Simulation summary

triclinic Te3SO12 (space group P-1)
functional: r2SCAN+D4
volume per atom: 12.0 A^3/atom

hexagonal IrAl3 (space group P6_3/mmc)
functional: r2SCAN
volume per atom: 15.2 A^3/atom

MgHgGeSiAsP3 (space group P1)
functional: r2SCAN+rVV10
volume per atom: 22.0 A^3/atom

trigonal Mg2Zr7C3N6 (space group P-31m)
functional: PBEsol
volume per atom: 11.9 A^3/atom

hexagonal ScCuGe (space group P-62m)
functional: HSE06
volume per atom: 16.3 A^3/atom

tetragonal CaNiN (space group P4_2/mmc)
functional: r2SCAN
volume per atom: 14.6 A^3/atom
measured: volume 14.98 Å³/atom (diffraction)

monoclinic BiHf15Zr7Ge7O60 (space group Cm)
functional: r2SCAN
volume per atom: 11.0 A^3/atom

rhombohedral Zn2ScTe4 (space group R-3m)
functional: r2SCAN+rVV10
volume per atom: 29.5 A^3/atom